formula, space group, case, theory, remark, result, expt.
CdHgZn₂Te₄ (cadmium mercury zinc telluride), "P3m1, #156", -, LDA, -, average electron effective mass 0.04 m0, -
Co-Cu compound CoCu₂, "Fm3̄m, #225", -, RPBE, -, V/N 14.7 Å³ per atom, -
antiperovskite Mn₃PdN, -, -, SevenNet-l3i5 (machine-learned potential), not the ground state, V/N 12.2 Å³ per atom, volume = 12.60 Å³/atom (diffraction)
CaSrZr2O6, Cmmm, -, PBEsol, -, formation energy from the elements -3.37 eV/atom, -
LuCdSn, F-43m, -, PBEsol, -, elastic Debye temperature θ_D 114.9 K, -
Ti₃NbSi₂C₂, "Pmmm, #47", at 16 GPa, r2SCAN, -, theoretical VBM–CBM gap 0.00 eV, -
Mn₄GaAlO₇ (manganese gallium aluminum oxide), "P6₃/mmc, #194", -, r2SCAN, -, largest local magnetic moment (spin contribution) 4.430 μ_B, -
SrNbO₃ (strontium niobium oxide), "P4/mbm, #127", -, SevenNet-l3i5 (machine-learned potential), -, V/N 13.6 Å³ per atom, SrNbO3 (Pnma): volume = 13.07 Å³/atom (diffraction)
SbBa₃, "Fm3̄m, #225", -, PBE, -, average DOS within approximately ±0.2 eV of the Fermi level 1.515 states/eV per atom; mean Fermi speed 3.217 10⁵ m/s; C11 7.55 GPa; C12 19.24 GPa; C44 7.53 GPa, -
ordered SnS₀.₅Te₀.₅, -, "two-dimensional (2D) nanosheet, +2% biaxial strain in its plane", LAK, -, electron affinity 3.33 eV, -
ordered In₀.₅Ga₀.₅S, -, two-dimensional (2D) nanosheet, PBE0@PBE, -, theoretical VBM–CBM gap 3.44 eV, -
CdSiPSb, R3m, -, RPBE, -, formation energy from the elements 0.24 eV/atom, -